First-principles data

Task: estimate the PBEsol+DMFT result for Nb₂CoIrPd₈ (P4̄m2, #115).
Answer: calculated bandgap 0.0 eV

Task: estimate the PBEsol+DMFT result for Ca₂PdIr₃Ge₂P₂ (C2, #5).
Answer: calculated bandgap 0.0 eV

Task: estimate the r2SCAN meta-GGA result for Co₂CuIn (P4/mmm, #123).
Answer: calculated bandgap 0.0 eV

Task: estimate the HSE06+D3 result for Sr₃Bi₂Se₆ (R3̄m, #166).
Answer: calculated bandgap 1.4 eV

Task: estimate the HSE06 hybrid DFT result for plutonium trihydride (P6₃/mmc, #194) (remark: doubtful).
Answer: calculated bandgap 0.8 eV

Q: What does HSE12s give for HfFePd6 (P4/mmm) (-1.6% biaxial strain in the (001) plane)?
A: The calculated bandgap is 0.0 eV.

Task: estimate the HSE06 hybrid DFT result for Mo₄Ru₆CoNi (Cm, #8) (+0.75% uniaxial deformation along [001]).
Answer: calculated bandgap 0.0 eV

Task: estimate the r²SCAN+D4 result for CH3N3O2Se (P-1) (at 2 GPa).
Answer: calculated bandgap 3.8 eV

Task: estimate the vdW-DF-cx result for Y₂Ag (P6̄2m, #189).
Answer: calculated bandgap 0.0 eV

Q: What does HSE06 hybrid DFT give for SnSeO (P3₁, #144) (+0.5% (0001) biaxial strain)?
A: The calculated bandgap is 2.1 eV.

Q: What does HSE06+D3(BJ) give for SnSi₃Bi₄S₄ (P1, #1)?
A: The calculated bandgap is 0.4 eV.

Q: What does vdW-DF-C09 give for CsYHgSe3 (Cmcm) (+1.5% uniaxial strain along [010], other dimensions held)?
A: The calculated bandgap is 1.5 eV.
Experiment gives unstrained CsYHgSe3 (Cmcm) a band gap of 2.54 eV (single crystal, (001) face, single-crystal optical absorption).

Q: What does HSE06 hybrid DFT give for ytterbium tantalate (I4₁/amd, #141) (remark: 4f levels left out)?
A: The calculated bandgap is 6.0 eV.

Q: What does LAK give for hcp Ni (P63/mmc) (+1.5% shear strain between [0001] and [1-100])?
A: The calculated bandgap is 0.0 eV.
In the lab, unstrained Ni (Fm-3m) shows a band gap of 0 eV (a metal, no gap).

Task: estimate the HISS result for IrCo2CuAl4 (R-3m).
Answer: calculated bandgap 0.0 eV

Q: What does HSE06+D3(BJ) give for Sn3Se3S2Te (Cm)?
A: The calculated bandgap is 1.1 eV.